With WC, we obtain for Cu7P (Fm-3m) a DOS within ~0.4 eV of EF of 0.284 states/eV per atom.
With vdW-DF-C09, we obtain for SrLa2 (P-3m1) a lowest optical phonon frequency at Γ (imaginary shown as negative) of 35.84 cm-1.
With r2SCAN, we obtain for the (100) facet of orthorhombic AlBP2 (#31) (8.6 Å film) a conduction band minimum below the vacuum level of 3.85 eV.
With HSE06, we obtain for monoclinic Mg4Pt2Ga3 (#12) (remark: doubtful: it includes the strain energy of another functional's geometry) a formation energy per atom of -0.61 eV per atom.
Calculations on the (110) facet of tetragonal Ir3ZnGa2 (#123) (8.5 Å film) with TM yield a work function of 5.08 eV.
With HSEsol, we obtain for the (100) facet of tetragonal CdZn3O4 (#121) (4.7 Å film) a VBM depth below vacuum of 6.89 eV.
Calculations on Cu2GeS3 (Imm2) with HSEsol yield a DOS within ~0.4 eV of EF of 0.011 states/eV per atom.
With PET-MAD-S 1.6 (machine-learned potential), we obtain for orthorhombic Ta8Cd2C4AsP (#44) a formation energy per atom of -0.57 eV per atom.
Calculations on the (010) surface of Mn2Co3Al (Cmmm) (17.8 Å film) with PBEsol yield a surface formation energy of 3.06 J/m².
Calculations on a sheet of monoclinic BiSe2 (#12) (2 layers) with LDA yield a VBM depth below vacuum of 5.11 eV.
Calculations on a neutral bismuth vacancy (VBi) (8-fold site) in monoclinic Ba4Bi2O (#11) (28-atom cell) with PBEsol0 (remark: doubtful: the k-mesh, or the interpolation on it, may be too coarse) yield a calculated largest spacing between adjacent energy levels near the Fermi level of 0.878 eV and a calculated HOMO-LUMO gap of 0.878 eV.
With HSE06, we obtain for sodium incorporated on the strontium sublattice (NaSr) in orthorhombic Sr2Pd4GeAs3 (#21) (1 in 6) (remark: doubtful: it includes the strain energy of another functional's geometry) a substitution energy E_sub of 2.05 eV.
With HSE06, we obtain for the (100) facet of monoclinic Mo2Rh2Pt5 (#12) (4.1 Å film) a DOS within ~0.2 eV of EF of 0.825 states/eV per atom.
Calculations on a sheet of trigonal PbZnSeTe (#156) (3 layers) with HSEsol (remark: doubtful) yield a VBM depth below vacuum of 5.46 eV.
Calculations on the (100) facet of tetragonal MnCo3 (#139) (8.6 Å film) with r2SCAN (remark: doubtful) yield a work function of 4.43 eV.
With mBJ, we obtain for lithium incorporated on the silicon sublattice (LiSi) in scheelite-type ZrSiO4 (1 in 4) a cell spin magnetic moment of 3 μB and a largest single-site spin moment (m_max) of 0.748 μB.
With HSE06, we obtain for nitrogen incorporated on the silicon sublattice (NSi) (site 1 of 4) in trigonal Ge3Si (#156) (1 in 12) a calculated HOMO-LUMO gap of 0.000 eV.
Calculations on the (001) facet of triclinic V2Se3 (#2) (7.8 Å film) with HSE06 (remark: not the ground state) yield a magnetization M of 0.80 μB/atom.
With GW (G0W0 from r2SCAN), we obtain for monoclinic K2Se5 (#12) a calculated VBM–CBM gap of 1.75 eV.
Calculations on a neutral gold vacancy (VAu) (site 1 of 3) in tetragonal Ba2Au4ZnGe3 (#115) (30-atom cell, from the pure elements) with PET-OMAD-S (machine-learned potential) yield an E_f of 0.93 eV.
With LDA, we obtain for the (110) facet of tetragonal TaCu5 (#123) (3.8 Å film) (remark: doubtful: it includes the strain energy of another functional's geometry) a surface formation energy of 2.48 J/m².
Calculations on tetragonal Sr2CoPtO6 (#87) with r2SCAN (remark: doubtful: it relaxed to a cell whose proportions differ from the given one's by over 8%) yield a volume of 12.0 Å³ per atom.
Calculations on Si substituting for Ge in CoAlGe (P4/nmm) (1 in 8) with HSE06 yield a substitution energy E_sub of -0.32 eV.
Calculations on a neutral silicon vacancy (VSi) (9-fold site) in monoclinic La2PtSi2 (#12) (30-atom cell, from the pure elements) with PET-OMat-S (machine-learned potential) yield an E_f of 2.02 eV.
Experiment gives bulk ThSe (Fm-3m) a band gap of 0 eV (a metal, no gap). Calculations on the (110) facet of CsCl-type ThSe (15.3 Å film) with HSEsol yield a calculated VBM–CBM gap of 0.00 eV.
Calculations on Pb6Te3SeBr4 (P1) with optPBE-vdW (remark: doubtful) yield an orientationally averaged effective hole mass (harmonic average) of 0.458 m_0.
Calculations on germanium incorporated on the silicon sublattice (GeSi) in cubic Co3Si (#225) (1 in 8) with r2SCAN yield a DOS within ~0.4 eV of EF of 0.655 states/eV per atom, an electron spin polarization in an energy window around EF of -49.06 %, a cell spin magnetic moment of 34.75 μB and a largest single-site spin moment (m_max) of 1.870 μB.
With HSE06, we obtain for orthorhombic GeSe (#38) a DOS within ~0.4 eV of EF of 0.056 states/eV per atom.
Calculations on monoclinic Ba2Sr2SnS5 (#8) with vdW-DF2 yield a volume of 31.8 Å³ per atom.
With HSE06, we obtain for gold incorporated on the zinc sublattice (AuZn) (6-fold site) in rhombohedral Cu2ZnO4 (#160) (1 in 4) (remark: doubtful: this method may have relaxed the cell to another structure than the given one) a DOS within ~0.4 eV of EF of 0.325 states/eV per atom.
Calculations on monoclinic LaRuSn (#12) with r2SCAN+SOC yield a DOS within ~0.2 eV of EF of 0.398 states/eV per atom.
In the lab, BaMoO4 (I41/a) shows a band gap of 4.43 eV (Urbach fit of absorption edge). With GW (G0W0 from r2SCAN), we obtain for scheelite-type BaMoO4 a calculated largest spacing between adjacent energy levels near the Fermi level of 6.410 eV and a calculated HOMO-LUMO gap of 6.410 eV.